DFT results

Crystal  Space group  Case  Functional  Volume [Å³/atom]  experiment
PtLaGe  I4_1md  -  r²SCAN  23  -
MgBaO2  P3_121  -  CAM-B3LYP  17  -
AgCoMg2  P4/mmm  -  LDA  15  -
rock-salt PbSe  Fm-3m  +1.2% isotropic strain within the (110) plane  LDA  28  unstrained PbSe (Fm-3m): volume = 28.45 Å³/atom (120 K, diffraction)
pyrite-type MgO2  -  -2% isotropic strain within the (001) plane  r²SCAN  9  -
GaCuAg2F6  C2/m  -  PET-MAD-S 1.6 (machine-learned potential)  14  -
KMgTlF4  I4mm  -  LDA  14  -
PtCoMg2Sb2  P-4m2  -  HSE06  19  -
ScCuSiTe4  I-4  -  r²SCAN  32  -
BiCd2SbO6  R-3  -  HISS  13  -
PbSe2  I4/mcm  uniaxial [100] strain of -1.5%  GFN1-xTB (tight binding)  23  -
Sr4TeSe3  P4/mmm  -  r2SCAN+D3(BJ)  32  -
HgSiN2  I-42d  -  LDA  12  -
SnRbAs  P3m1  -  r²SCAN  34  -
Ge2Si  Imm2  uniaxial [001] strain of -1.5%  TM  21  -
AlGa2NP2  Imm2  -3% isotropic strain within the (001) plane  N12  16  -
CuPSe  Pmn2_1  -  r²SCAN  18  -
SnCN2  P6_3/mmc  -  optB88-vdW  17  -
SiN2  Pa-3  -  PET-MAD-S 1.6 (machine-learned potential)  7  -
TaNb2MoP4  Pmm2  -  r2SCAN+D3(BJ)-ATM  15  -
Ga2Y  Cmcm  -  PET-OMAD-S (machine-learned potential)  21  Ga2Y (P6/mmm): volume = 21.10 Å³/atom (diffraction)
ScNiSi  P-62m  -  rev-vdW-DF2  15  ScNiSi (Pnma): volume = 14.81 Å³/atom (diffraction)
ZnCu3  P6_3/mmc  -  SevenNet-l3i5 (machine-learned potential)  12  -
CsAuMgTe2  Cmme  +1.5% biaxial strain in the (010) plane  PBEsol  35  -
Cd3Ti4  P6/mmm  -  SevenNet-0 (machine-learned potential)  19  -
BiGa2Rh4V4Sb  I-4  -  r2SCAN+rVV10  17  -
NaCl-type CdS  -  -  HSE06  20  CdS (F-43m): volume = 24.81 Å³/atom (diffraction)
GaInLi2O4  I-4  at 6 GPa  LDA  11  -
ZrPtGe  P63mc  -  PET-OMAD-S (machine-learned potential)  18  ZrPtGe (Pnma): volume = 16.91 Å³/atom (295 K, diffraction)
ZnBaO2  P3_121  uniaxial [0001] strain of -1.2%  MACE-MPA-0+D3(BJ) (machine-learned potential)  17  unstrained ZnBaO2 (P3121): volume = 16.84 Å³/atom (diffraction)
VTa2B4  Immm  -  LDA  10  -
MgTiRu2  P4/mmm  -  PET-OMat-S (machine-learned potential)  15  -